First-principles data

Measurements on CrSi (P213) find a work function of 3.47 eV (298 K). The (001) surface plane of chromium monosilicide (No. 198) (9.1-Å-thick slab) was studied in GGA-PBE (remark: doubtful), where its workfunction equals 4.4 eV.

A 2D form of GaIn5Se6 (No. 8) (1-layer-thick film) was studied in PBE+D3 (remark: doubtful), where its CBM depth below vacuum equals 4.3 eV.

Ti_{Si}[0] (site 2 of 2) in TiHfSi2O8 (No. 119) (36 atoms per supercell, pure elements as reference) was studied in GGA-PBE, where its formation energy equals 0.5 eV.

Within optB88-vdW, PbSiGe2 (P3m1) is found to have a DOS within ~0.2 eV of EF of 0.199 states/eV per atom.

The (010) surface plane of hafnium silicate (No. 65) (6.6-Å-thick slab) was studied in GGA-PBE, where its theoretical direct band gap equals 2.070 eV.

In experiments on GaInO3 (β-Ga2O3 type, C2/m), the band gap is 3.3 eV (approximate). Within HSE06@PBE, GaInO3 (No. 161) is found to have a theoretical VBM–CBM gap of 3.3 eV.

Within r2SCAN+D3(BJ), the (110) surface plane of zinc-blende aluminum arsenide (No. 216) (4.0-Å-thick slab) is found to have a surface energy per unit area of 0.8 J/m^2.

Within GGA-PBEsol, Va_{Ge}[0] in β-germanium nitride (No. 176) (28-atom supercell) is found to have a total spin magnetic moment of the cell of 4 Bohr magnetons and a largest atomic spin magnetic moment of 0.349 Bohr magnetons.

W_{i}[0] in tungsten(VI) oxide (No. 129) (32-atom supercell) was studied in GGA-PBEsol, where its largest displacement magnitude among host-lattice atoms equals 0.576 Å.

Within GGA-PBE, PdNiPt2Ir4Si8 (No. 8) is found to have a theoretical VBM–CBM gap of 0.0 eV.

Within MACE-MPA-0 (machine-learned potential), the (010) surface plane of Ti2N2O (No. 9) (10.3-Å-thick slab) is found to have a surface energy per unit area of 1.3 J/m^2.

The (001) surface plane of tetragonal tungsten disilicide (No. 139) (11.7-Å-thick slab) was studied in GGA-PBE, where its average nearest-neighbor distance ⟨dNN⟩ equals 2.574 Å, its distance between the top and bottom atomic planes of the slab equals 10.35 Å and its shortest interatomic distance d_min equals 2.547 Å.

Within mBJ, a neutral S vacancy (site 3 of 4) in MgZn4S4Se (Cm) (30-atom cell) is found to have a theoretical largest energy gap near the Fermi level of 2.689 eV and a theoretical gap between the highest occupied and lowest unoccupied levels of 2.689 eV.

Within PBE+D3(BJ), ordered Hf0.5Zr0.5S2 (No. 10) is found to have a volume of 22 Å^3/atom.

hcp scandium was studied in r²SCAN, where its DOS within ~0.2 eV of EF equals 1.931 states/eV per atom and its mean Fermi speed equals 2.366 10⁵ m/s.

Within GGA-PBEsol, Va_{Si}[0] in FeB-type titanium monosilicide (No. 62) (32-atom supercell) is found to have a DOS within ~0.4 eV of EF of 0.557 states/eV per atom.

The (100) surface plane of Ti5WC6 (No. 12) (19.2-Å-thick slab) was studied in r²SCAN, where its surface energy per unit area equals 1.8 J/m^2.

B_{C} in Si2CGe (No. 115) (with 12.5% boron) was studied in r²SCAN, where its unit-cell edge length a equals 3.441 Å, its lattice constant c equals 5.133 Å, its avg. dopant–NN distance (4 neighbors) equals 2.058 Å and its relative change in mean atomic volume equals 0.790 %.

Measurements on MgO (Fm-3m) find a band gap of 7.8 eV (magnesia). magnesium oxide (No. 225) was studied in GW (G0W0 from PBE), where its theoretical VBM–CBM gap equals 7.3 eV.

The (11-20) surface of GaAlPSb (R3m) (8.3 Å film) was studied in r²SCAN (remark: doubtful: it includes the strain energy of another functional's geometry), where its surface energy per unit area equals 0.6 J/m^2.

Within HSE, the (11-20) surface plane of ordered AlP0.5Sb0.5 (No. 160) (14.4-Å-thick slab) is found to have a theoretical direct band gap of 1.448 eV.

As measured, bulk HfN (Fm-3m) has a band gap of 0 eV (a metal, no gap). Within DFT-LDA, the (110) surface plane of rock-salt hafnium nitride (4.8-Å-thick slab) is found to have a theoretical VBM–CBM gap of 0.0 eV.

Within HSE06@PBE, a 2D form of Sn2ZrHfS8 (No. 6) (2 ML) is found to have a theoretical VBM–CBM gap of 2.2 eV.

Within PET-OMat-S+D3(BJ) (machine-learned potential), a 2D form of ordered WS1.5Se0.5 (No. 8) (2 ML) is found to have an energy of cleavage of 0.6 J/m^2.

InGa5Al2P6Sb2 (Fmm2) was studied in SCAN (remark: doubtful: it includes the strain energy of another functional's geometry), where its formation enthalpy equals -0.4 eV/atom.

Within GGA-PBEsol, the (100) surface of θ-Al2O3 (C2/m) (17.2 Å film) is found to have an E_vac − E_VBM of 6.9 eV.

Pt4Ti4Si3Ge (No. 215) was studied in GGA-PBEsol, where its hole effective mass mh* harmonically averaged over directions equals 0.725 m₀, its Hill shear modulus equals 71.43 GPa, its polycrystalline Young's modulus (Hill) equals 188.8 GPa, its frequency of the highest optical mode at Γ in the computed cell equals 361.5 cm-1, its alloy formation enthalpy from the F-43m parent compounds TiPtGe and TiPtSi equals -0.775 meV per atom and its Poisson's ratio (Voigt–Reuss–Hill average) equals 0.322.

When GeS (orthorhombic (GeS-type, Pnma)) is measured, the ionisation energy is 5.7 eV (photoemission). A 2D form of orthorhombic germanium monosulfide (No. 62) (2 ML) was studied in PBE0@PBE, where its E_vac − E_VBM equals 5.6 eV.

Within GGA-PBEsol, Li2GaAlO4 (C2/m) is found to have a unit-cell edge length a of 9.668 Å, a b of 2.853 Å, a lattice constant c of 4.956 Å, a mass density of 4.304 g/cc, an average nearest-neighbor distance ⟨dNN⟩ of 1.973 Å and a lattice angle β of the conventional cell of 99.74 degrees.

Within HSE06@PBE, monoclinic aluminum niobate (No. 12) is found to have a theoretical VBM–CBM gap of 5.6 eV.

Si4Ge3C (No. 215) was studied in GFN1-xTB (tight binding), where its DOS within ~0.4 eV of EF equals 0.167 states/eV per atom and its alloy formation enthalpy from the F-43m parent compounds SiGe and SiC equals 138.1 meV per atom.

The (001) surface plane of Pt2Mo (No. 71) (12.5-Å-thick slab) was studied in GGA-PBE, where its DOS within ~0.2 eV of EF equals 0.887 states/eV per atom.